First-principles data

inverse trirutile WV2O6 was studied in vdW-DF2, where its N(E) within ~0.4 eV of E_F equals 0.480 states/eV per atom, its spin polarisation of the electronic states near the Fermi level equals 88.67 % and its largest on-site spin moment equals 1.703 μ_B. In experiments on it, the ordered moment is 0.9 μB (for V, neutron powder diffraction).